Computed values

Within hybrid DFT (HSE06), Cd3HgSTe3 in Pm (at 1.5 GPa) is found to have a calculated energy band gap of 0.98 eV. Within DFT (PBEsol), Ta2O5 in Cmmm is found to have a calculated energy band gap of 2.10 eV. In experiments on Ta2O5 (phase not stated), the band gap is 4.0 eV. Within hybrid DFT (HSE06), Zr4PdAg in P4/mmm is found to have a calculated energy band gap of 0.00 eV. Within GW (G₀W₀@HSE06), Cu2CdSiSTe2Se in Cm (+3.6% shear strain between [100] and [010]) is found to have a calculated energy band gap of 1.27 eV. Within DFT (r2SCAN), vacancy-ordered double perovskite Cs2TiCl6 is found to have a calculated energy band gap of 2.56 eV. Experimentally, Cs2TiCl6 (Fm-3m) has an optical gap of 2.54 eV (film, optical absorption onset). Within DFT (PBEsol), Ag2InGaBr4I4 in P1 is found to have a calculated energy band gap of 2.07 eV. Within WC, TiO2 in Pmn21 (in the HfO2 lattice) is found to have a calculated energy band gap of 1.83 eV. When unstrained TiO2 (phase not stated) is measured, the band gap is 3.0 eV (298 K). TlSbF6 in R-3m was studied in GW (G₀W₀@PBEsol), where its calculated energy band gap equals 7.93 eV. Within r2SCANh, AgBS2 in I-42d is found to have a calculated energy band gap of 2.96 eV. Within GFN1-xTB (tight binding), SiGe in Fmmm ((001)-plane biaxial strain: -1.5%) is found to have a calculated energy band gap of 0.00 eV. Measurements on Si0.5Ge0.5 (alloy, amorphous) find an optical gap of 1.43 eV (film, hydrogenated a-Si,Ge:H, about 50 at.% Ge, magnetron sputtered, Tauc plot). WMo2SSe5 in Cm was studied in rev-vdW-DF2, where its calculated energy band gap equals 0.89 eV. Within hybrid DFT (HSE06), Mg2AgGaTe4 in I-42m is found to have a calculated energy band gap of 2.12 eV. Within r2SCAN+D3(BJ)-ATM, Rb5AgSOTe in P4mm is found to have a calculated energy band gap of 1.90 eV. Within GW (G₀W₀@HSE06), YIn3GaN5 in R3m (on the lattice of ScIn3GaN5) is found to have a calculated energy band gap of 1.36 eV. Within HISS, Zr2Mo3Ir in R-3m (sheared by +4.5% between the [11-20] and [1-100] axes) is found to have a calculated energy band gap of 0.00 eV. BSe in R3m (in the BS lattice) was studied in GW (G₀W₀@r2SCAN), where its calculated energy band gap equals 2.36 eV. HfTa3CN3 in P3m1 was studied in hybrid DFT (HSE06), where its calculated energy band gap equals 0.00 eV. Sn4Se7S in R3m was studied in SCAN, where its calculated energy band gap equals 0.66 eV. Within HSEsol, SrAgZn in Imm2 is found to have a calculated energy band gap of 0.00 eV. Within r2SCAN-L, Sc2SbAsO6 in R3m (-0.8% biaxial strain in the (10-10) plane) is found to have a calculated energy band gap of 3.71 eV. Within hybrid DFT (HSE06), IrCo2Ga3 in P4/mmm is found to have a calculated energy band gap of 0.00 eV. Mg2GeZnO4 in Pmm2 (in the Mg2SnZnO4 lattice) was studied in hybrid DFT (HSE06), where its calculated energy band gap equals 2.27 eV. Within DFT (r2SCAN), Ba2SrLa3N3O3 in Cm is found to have a calculated energy band gap of 1.51 eV. Within hybrid DFT (HSE06), Ge3C in R3m (-1.5% strain applied along the [11-20] axis) is found to have a calculated energy band gap of 0.00 eV. AlAsSiSe in P3m1 was studied in HSE06+D3(BJ), where its calculated energy band gap equals 1.51 eV. Within hybrid DFT (HSE06), FrLuTe2 in P63/mmc is found to have a calculated energy band gap of 2.08 eV. Within HSE06+D3(BJ), δ-GaSe in P63mc (+2% uniaxial strain along [11-20], other dimensions held) is found to have a calculated energy band gap of 1.64 eV. Experimentally, GaSe (P63mc) has a band gap of 2.3 eV (film, 3 layers, 77 K, scanning tunnelling spectroscopy). Within hybrid DFT (HSE06), NbPt in Amm2 is found to have a calculated energy band gap of 0.00 eV. Experimentally, NbPt (phase not stated) has a band gap of 0 eV (a metal, no gap). MoNb2Ru3 in P4/mmm was studied in hybrid DFT (HSE06), where its calculated energy band gap equals 0.00 eV. Ba2BiNbO6 in R-3 was studied in GAM, where its calculated energy band gap equals 2.28 eV. Experimentally, Ba2BiNbO6 (double perovskite, R-3) has a band gap of 2.8 eV (film, 300 K, UV-vis-NIR absorption). Au2In2BiSb in P-4m2 ((001)-plane biaxial strain: +1%) was studied in DFT (r2SCAN), where its calculated energy band gap equals 0.00 eV. KLaHgBr6 in P312 (at 1 GPa) was studied in LAK, where its calculated energy band gap equals 2.56 eV.